formula & symmetry & system & theory & result & lab value \\
\hline
In2HfZrSi2 & P-3m1 & at 4 GPa & PET-OMAD-S (machine-learned potential) & atomic volume 18.2 Å^3/atom & - \\
hexagonal boron nitride & - & -1% uniaxial strain along [1-100] & GLLB-SC & calculated minimum vertical band gap 6.413 eV & BN (hexagonal (h-BN), P63/mmc): smallest direct gap 6.4 eV (film, 300 K, photocurrent spectroscopy) \\